Calculated properties

formula & symmetry & case & functional & remark & result & experiment \\
\hline
Cu & Im$\bar{3}$m & - & DFT (LDA) & - & N(E) within ~0.2 eV of E$_F$ 0.299 states/eV per atom; mean magnitude of the group velocity on the Fermi surface 11.01 10⁵ m/s & - \\
1T-VSe$_2$ & P$\bar{3}$m1 & - & r2SCAN+rVV10 & - & magnetic moment 0.4 μB per atom & - \\
BeZn$_3$Te$_4$ & R3m & - & MACE-MPA-0+D3(BJ) (machine-learned potential) & - & lowest ω$_{opt}$(Γ) (< 0 if imaginary) 31.49 cm⁻¹ & - \\
In2Al5As6Sb & R3m & -2.25% biaxial strain in the (0001) plane & DFT-r2SCAN & - & theoretical E$_{gap}$ 0.0 eV & - \\
SiSe$_2$ & I$\bar{4}$2d & - & LC-ωPBE & - & theoretical E$_g$ (direct) 8.159 eV & - \\
KGaSnS$_4$ & I$\bar{4}$ & biaxially strained by -0.75% in the (001) plane & DFT-PBEsol & - & V/N 28 Å³ per atom & - \\
Ga2Se5 & I4/m & - & DFT-r2SCAN & - & formation energy from the elements -0.5 eV/atom & - \\
ZrW2N3 & Cm & - & SevenNet-0 (machine-learned potential) & doubtful: it relaxed to a cell whose proportions differ from the given one's by over 8% & lowest ω$_{opt}$(Γ) (< 0 if imaginary) 94.38 cm⁻¹ & - \\
NbAgGa$_2$ & P4/mmm & - & DFT-HSE06 & - & formation energy from the elements -0.2 eV/atom & - \\
Sn$_2$TaNbO$_7$ & Cm & - & SOGGA11 & - & m$_e$* 1.20 m_e & - \\
SnGeS2 & Pm & - & PBEsol on HSE06 bands + SOC & - & 300 K electron mobility averaged over x, y and z 156.6 cm² V⁻¹ s⁻¹; orientation-averaged mobility of holes at 300 K 167.2 cm² V⁻¹ s⁻¹ & - \\
NaAgAlF$_6$ & C2 & - & DFT-HSE06 & - & formation energy from the elements -2.6 eV/atom & - \\
ordered Sn$_{0.5}$Ge$_{2.5}$C & R3m & (0001) biaxial strain, ε$_∥$ = +1.5%, ε$_⊥$ = 0 & DFT-r2SCAN & - & lowest ω$_{opt}$(Γ) (< 0 if imaginary) 52.50 cm⁻¹ & - \\
Zn$_2$SnSiO$_6$ & R3 & - & r2SCAN+rVV10 & - & theoretical E$_g$ (direct) 2.909 eV & - \\
B$_2$NP & R3m & - & DFT (LDA) & - & V/N 8 Å³ per atom & - \\
PtAlPb & F$\bar{4}$3m & - & DFT-r2SCAN & - & V/N 21 Å³ per atom & - \\
ordered Ga$_{0.4}$Al$_{0.6}$As & R3m & - & PET-OMat-S+D3(BJ) (machine-learned potential) & without LO-TO splitting & highest phonon wavenumber at q = 0 (without LO–TO splitting) 383 cm⁻¹ & - \\
LuAlO$_3$ & R$\bar{3}$c & same cell size and shape as LaAlO$_3$ & DFT-r2SCAN & without LO-TO splitting & highest phonon wavenumber at q = 0 (without LO–TO splitting) 670 cm⁻¹ & - \\
SrLa$_2$Hg$_3$ & P4/mmm & under +3% shear between [100] and [001] & DFT-r2SCAN & - & N(E) within ~0.2 eV of E$_F$ 0.918 states/eV per atom; strain energy 1.832 meV per atom; shearing stress 0.673 GPa & - \\
bcc SF6 & Im-3m & at 4 GPa & HSE06+D3 & doubtful: two programs disagree under rVV10 & cell parameter a 5.456 Å; relative change in volume ΔV/V$_0$ -15.68 % & SF6 (Im-3m) at ambient pressure: a = 5.89 Å (190 K, neutron powder diffraction) \\
In$_2$AsAlSb$_4$ & Pm & - & optB88-vdW & - & V/N 34 Å³ per atom & - \\
KCu$_2$VO$_4$ & I$\bar{4}$2m & - & AM05 & - & V/N 13 Å³ per atom & - \\
NbRu$_2$Al & Fm$\bar{3}$m & - & vdW-DF3-opt1 & - & formation energy from the elements -0.6 eV/atom & - \\
Rb4Au4Se2TeS & Imm2 & - & r2SCAN+SOC & - & formation energy from the elements -0.8 eV/atom & - \\